| compound | measured | theory | lattice constant a [Å] | lattice parameter b [Å] | lattice constant c [Å] |
|---|---|---|---|---|---|
| orthorhombic FeLaO₃ | a = 5.563, b = 7.842, c = 5.546 Å (50 K, diffraction, on the paper's own axes) | r²SCANh | 5.565 | 7.840 | 5.539 |